First-principles data

We ran r²SCAN on H8 Sc1 Tc1 (I-4) (spin-unpolarized) and found that its volume is 8.3 Å³ per atom.

We ran GGA-PBE on F4 Sn1 (I4<sub>1</sub>22) and found that its volume is 27.4 Å³ per atom. Experimentally, F4 Sn1 (I4/mmm) has a volume of 13.01 Å³/atom (diffraction).

We ran r2SCAN+rVV10 on Bi2 Ca1 Mn2 (P-3m1) and found that its volume is 27.7 Å³ per atom.

When As5 Li3 Mn6 (Imm2) is calculated with r²SCAN, the volume is 19.4 Å³ per atom.